LiInF4 (Cmmm) / DFT (PBEsol) / volume: 12.2 Å³ per atom [lab value: LiInF4 (Pbcn): volume = 11.54 Å³/atom (diffraction)]
Ti3MoRu4 (P4/mmm) / r2SCAN+SOC / density of states within about 0.2 eV of the Fermi level: 0.509 states/eV per atom
CaScPt2Al (I-4m2) / WC / calculated band gap: 0.00 eV
BaBi2S4 (R-3m) / vdW-DF3-opt1 / volume: 27.3 Å³ per atom
ordered YSc0.5In0.5N2 (Cmmm), +2.4% biaxial strain in the (001) plane, other dimensions held / DFT (PBEsol) (remark: doubtful) / mean electronic relative permittivity: 10.39 / long-wavelength refractive index (mean over directions): 3.223
L21 HfCo2Sn / DFT (PBEsol) / lowest optical phonon at the zone centre (negative if imaginary): 169.5 cm⁻¹
Pt3Se4Te2 (P3m1) / rVV10 / lowest optical phonon at the zone centre (negative if imaginary): 28.93 cm⁻¹
TiRuNi2 (P4/mmm) / DFT (PBEsol) / elastic constant C13: 185.6 GPa / elastic constant C33: 328.4 GPa / elastic constant C44: 157.8 GPa / Drude plasma energy (mean over directions): 4.554 eV / Drude plasma energy (in the basal plane): 4.255 eV / Drude plasma energy (along c): 5.099 eV
ordered Sn0.5Si0.5O2 (Cmmm), -1% uniaxial strain along [001] / RS-DDH / calculated smallest direct gap: 4.870 eV
ZrTi4MoN6 (P3m1) / PET-OMAD-S (machine-learned potential) / shear modulus (Hill average): 132.2 GPa / Young's modulus (Hill average): 340.1 GPa / elastic constant C11: 429.7 GPa / elastic constant C12: 150.5 GPa / elastic constant C13: 212.0 GPa / elastic constant C33: 382.7 GPa
LaRh2Si2N (I4/mmm) / PBEsol+DMFT / largest lasting moment of a d shell in the paramagnet: 0.055 μB / largest instantaneous moment of a d shell: 1.157 μB / mass enhancement of the quasiparticles: 1.033
RbFeTe2 (C2/c) / DFT (r2SCAN) / calculated band gap: 0.81 eV
InAl2P2Sb (Cm), +2.4% uniaxial strain along [100] / DFT (r2SCAN) / longest distance from Sb to its first shell of neighbours: 2.838 Å / mean transverse strain: -0.502 %
La3NOSe2 (C2/m) / DFT (r2SCAN) / volume: 24.3 Å³ per atom
SnAu2Sb (Pm) / SevenNet-0 (machine-learned potential) / volume: 23.1 Å³ per atom
Ir2O3 (R-3c) / DFT-LDA / volume: 10.7 Å³ per atom
Ag2HfBr6 (P-31m) / vdW-DF2 (remark: doubtful) / mean electron mass: 0.56 electron masses
KClF2 (P63/mmc) / PET-MAD-S 1.6 (machine-learned potential) / elastic constant C11: 30.47 GPa / elastic constant C12: 12.83 GPa / elastic constant C13: 15.81 GPa / elastic constant C33: 27.94 GPa / elastic constant C44: -3.79 GPa
LuCu2GaS4 (I-4) / DFT (PBEsol) (remark: doubtful) / hole mass (harmonic mean over directions): 1.323 m_e
SnGe3Se8 (C2) / WC / mean electron mass: 0.21 electron masses
MoPd2Ir (Cmcm) / SOGGA11 / longitudinal speed of sound in a polycrystal: 4.932 km/s / transverse speed of sound in a polycrystal: 2.401 km/s / elastic Debye temperature: 326.6 K
Zr2Ni4ZnAl (P-3m1) / DFT (PBEsol) / bulk modulus: 162 GPa
ordered AgIn0.5Ga0.5Te2 (I-4), at 2 GPa / DFT (r2SCAN) / calculated band gap: 0.78 eV [lab value: AgIn0.5Ga0.5Te2 (alloy, I-42d): band gap = 1.16 eV (film, 295 K, optical absorption edge)]
LaSc3Se4O4 (C2) / DFT (r2SCAN) / hole mass (harmonic mean over directions): 0.423 m_e / highest zone-centre vibration of the computed cell: 567.4 cm⁻¹
ordered Al0.6In0.4P0.8Sb0.2 (P1) / DFT (PBEsol) / energy of formation: -0.34 eV per atom
FeCo4 (R-3m) / PET-OMat-S (machine-learned potential) (remark: without LO-TO splitting) / top optical phonon: 273 cm⁻¹
ordered Sc0.5In0.5N (C2/m) / DFT-LDA / calculated smallest direct gap: 1.349 eV
Mo2Pt3Ni (P-6m2) / DFT-LDA / density of states within about 0.2 eV of the Fermi level: 0.994 states/eV per atom
Ga2BP3 (P3m1) / DFT (PBEsol) / lowest optical phonon at the zone centre (negative if imaginary): 74.83 cm⁻¹
KCdCl2Br (P4/mmm) / DFT (PBEsol) / mean electronic relative permittivity: 3.552 / long-wavelength refractive index (mean over directions): 1.885 / birefringence (extraordinary less ordinary index): 0.070
SrCaO4 (C2) / DFT (r2SCAN) / energy of formation: -2.11 eV per atom
ordered Mg0.25Cd0.5Zn0.25S (Pm) / rMS-RPBEl / mean electron mass: 0.20 electron masses